r²SCAN run on TaNbAu6Zn4 (P4/mmm), at 5 GPa finished: theoretical band-gap energy = 0.00 eV
HSE06 run on BiLi6O8Ta (Fmm2) finished: cell parameter a = 12.02 angstrom, lattice parameter b = 12.14 angstrom, lattice constant c = 8.535 angstrom, density = 5.967 g/cm³, mean nearest-neighbour (NN) spacing = 1.982 angstrom, minimum distance from Bi to its nearest neighbors = 2.008 angstrom
r²SCAN run on In2GaP2As (Cm) finished: theoretical band-gap energy = 0.84 eV
PET-OMat-S (machine-learned potential) run on Sc2Co3Al (P63/mmc) finished: average volume per atom = 14.3 Å³ per atom
HSE06 run on Lu3Ni2Pd (P4/mmm), (100) in-plane biaxial strain of -1% finished: density of electronic states g(E) within roughly 0.2 eV on either side of the Fermi level = 0.463 states/eV per atom, strain energy E_s = 2.195 meV per atom, avg. in-plane stress (+ = tension) = -2.008 GPa
PBEsol+DMFT run on VFeNi2 (P4/mmm), +1% biaxial strain in the (001) plane, other dimensions held finished: theoretical band-gap energy = 0.00 eV
PET-OMat-S (machine-learned potential) run on Al7N2P5 (I-4m2) finished: elastic stiffness c44 = 69.49 GPa, polycrystalline Poisson's ratio ν (Hill average) = 0.263, Vickers hardness (empirical model) = 8.520 GPa, polycrystalline P-wave velocity = 8.297 km s⁻¹, shear sound speed (polycrystalline) = 4.704 km s⁻¹, Debye temperature Θ_D from the average sound velocity = 602.2 K
SG4 run on Ga7N2P5 (I-4m2) finished: direction-averaged hole mass m_h (harmonic mean) = 0.175 m₀
PET-OMat-S (machine-learned potential) run on TiAl3-type Pd3In (I4/mmm), -2% biaxial strain in the (001) plane finished: average volume per atom = 16.3 Å³ per atom
HSE06+D3 run on TiSeS4 (P2/m) finished: cell parameter a = 5.827 angstrom, lattice parameter b = 3.447 angstrom, lattice constant c = 6.082 angstrom, density = 3.467 g/cm³, mean nearest-neighbour (NN) spacing = 2.421 angstrom, conventional unit cell angle β = 90.64 degrees
WC run on L12 Fe3Ge, ε_[001] = +2%, uniaxial finished: density of electronic states g(E) within roughly 0.2 eV on either side of the Fermi level = 0.773 states/eV per atom, Fermi velocity averaged over the Fermi surface = 2.325 10⁵ m/s, spin polarization near E_F = -61.61 %, max. atomic spin moment m_s = 2.151 μ_B [experiment: unstrained Fe3Ge (Pm-3m): ordered moment 2.2 μB (for Fe, magnetization and Mossbauer spectroscopy)]
r²SCAN run on ordered RuSi1.5Ge0.5 (Pn-3m) finished: formation energy = -0.14 eV per atom
HSE06 run on CoRh4Si2 (R-3m), collinear up-up-down state finished: theoretical band-gap energy = 0.00 eV
WC run on Cu6Pt (R-3) finished: density of electronic states g(E) within roughly 0.2 eV on either side of the Fermi level = 0.313 states/eV per atom
SCAN+rVV10 run on Br6MgSbTl (P312) finished: average volume per atom = 33.8 Å³ per atom
PBE0 run on half-Heusler CoSbTi finished: theoretical minimum direct band gap = 3.271 eV